First-principles data

Ag2MgSiSe4 (space group I-42m) (+1.5% strain applied along the [001] axis) was studied in N12-SX, where its average volume per atom equals 25.3 Å^3/atom. Experimentally, InPt3 (Pm-3m) has a volume of 15.86 Å³/atom (diffraction). InPt3 (space group I4/mmm) was studied in GGA-PBEsol, where its average volume per atom equals 16.0 Å^3/atom. Hf3MgP4 (space group Pm-3m) was studied in MACE-MPA-0 (machine-learned potential), where its average volume per atom equals 17.9 Å^3/atom. PtPdTe2 (space group Pmmm) was studied in MS-PBEl, where its average volume per atom equals 26.6 Å^3/atom. Within rVV10, Zn2Zr7HfMg2 (space group I4mm) is found to have an average volume per atom of 21.9 Å^3/atom. Experiment gives unstrained IrW (Pmma) a volume of 14.78 Å³/atom (diffraction). B19 IrW (ε_biax = +1.6% in the (001) plane) was studied in GGA-PBEsol, where its average volume per atom equals 15.0 Å^3/atom. Within r²SCAN, InAsO4 (space group Cmcm) is found to have an average volume per atom of 13.2 Å^3/atom. Within HSE, Al3In4P6Sb (space group Cm) is found to have an average volume per atom of 24.4 Å^3/atom. YBiF6 (space group Fm-3m) was studied in optB88-vdW, where its average volume per atom equals 22.5 Å^3/atom. Within PET-OMat-S (machine-learned potential), HgZn2PbSe2Te2 (space group Cm) is found to have an average volume per atom of 31.1 Å^3/atom. Within PET-OMAD-S (machine-learned potential), AgCuAl2O4 (space group P-6m2) (-1% biaxial strain in the (0001) plane) is found to have an average volume per atom of 10.3 Å^3/atom. Within BEEF-vdW, Ga4CdSb4Se (space group R3m) is found to have an average volume per atom of 30.6 Å^3/atom. Within PET-OMAD-S (machine-learned potential), GaIn2Sb3 (space group Imm2) is found to have an average volume per atom of 32.5 Å^3/atom. Within GGA-PBEsol, PdAgNiSn2 (space group P3m1) is found to have an average volume per atom of 18.0 Å^3/atom. Within DFT-LDA, Cd2STe (space group Pmn21) (under an applied pressure of 1.5 GPa) is found to have an average volume per atom of 27.8 Å^3/atom. Within Stillinger-Weber (force field), ZnHg4SSeTe3 (space group Cm) is found to have an average volume per atom of 29.3 Å^3/atom.